Computed values

Crystal; Symmetry; Case; Theory; Remark; Work function Φ [eV]; measured
orthorhombic NiGe; Pnma; (100) surface, 10.6 Å film; GGA-PBEsol; -; 4.7; -
titanium tantalum silicide TiTaSi₄; C2/m, No. 12; (110) slab, 10.3 Å slab; GGA-PBE; -; 3.7; -
titanium molybdenum carbide TiMoC; I4̄m2, No. 119; (100) slab, 6.3 Å slab; r²SCAN; -; 4.0; -
ThCu2Ge2; I4/mmm; (100) surface, 4.1 Å film; r²SCAN; -; 4.2; -
platinum nickel silicide PtNiSi₂; Pmn2₁, No. 31; (010) slab, 10.8 Å slab; WC; -; 4.8; -
Fe5Ni; Cmmm; (010) surface, 7.8 Å film; GGA-PBEsol; -; 5.0; -
titanium niobium nitride TiNbN₂; P6̄m2, No. 187; (112̄0) slab, 8.9 Å slab; rev-vdW-DF2; -; 4.2; -
Au (gold); Im3̄m, No. 229; (110) slab, 4.7 Å slab; GGA-PBE; -; 5.3; Au (fcc, Fm-3m): work function = 5.2 eV (single crystal, (110) face)
TiPtSe2Te2; Pm; sheet, 2 layers; rev-vdW-DF2; doubtful; 5.2; -
niobium iron antimonide half-Heusler; -; (110) slab, 10.4 Å slab; LDA; -; 4.4; -
B19 IrW; -; (100) slab, 4.4 Å slab; WC; -; 5.0; -
ordered NiGe₀.₅Si₀.₅; P2₁, No. 4; (100) slab, 9.1 Å slab; GGA-PBE; -; 4.6; -
Hg-In compound HgIn₂; -; thin film exposing the (100) face, film thickness ~9 Å; GGA-PBEsol; -; 4.1; -
simple cubic germanium; -; (001) slab, 10.8 Å slab; GGA-PBE; -; 4.1; Ge (diamond, Fd-3m): work function = 4.7 eV ((001) face, UPS)
ordered W₀.₅Mo₀.₅; Cmmm, No. 65; (100) slab, 11.1 Å slab; rVV10; -; 4.4; -
SiC (silicon carbide); R3̄m, No. 166; (112̄0) slab, 6.1 Å slab; LDA; doubtful; 5.2; SiC (hexagonal (listed as wurtzite), P63mc): work function = 4.4 eV
cubic zirconium nitride; -; (110) slab, 8.0 Å slab; GGA-PBEsol; -; 2.9; ZrN (Fm-3m): work function = 3.9 eV
PtHfSe₃Te; -; two-dimensional structure; PW91; doubtful; 4.4; -
Ni₂B (dinickel boride); I4/mcm, No. 140; (101) slab, 4.9 Å slab; LDA; -; 5.2; -
OsSb₂ (osmium diantimonide); -; thin film exposing the (100) face, film thickness ~9 Å; r²SCAN; -; 4.7; -
AlCu; -; (10-10) film, about 7 Å thick ({211} on the underlying cubic axes); r²SCAN; -; 4.3; -
Ta-Cu compound TaCu; R3̄m, No. 166; (112̄0) slab, 8.3 Å slab; RPBE; -; 3.6; -
sodium copper indium phosphide Na₂CuInP₂; -; thin film exposing the (001) face, about 7 Å thick, with mercury in place of the outermost sodium; GGA-PBE; -; 4.9; -
NbW; Cmmm; (010) surface, 6.7 Å film; GGA-PBE; -; 4.7; -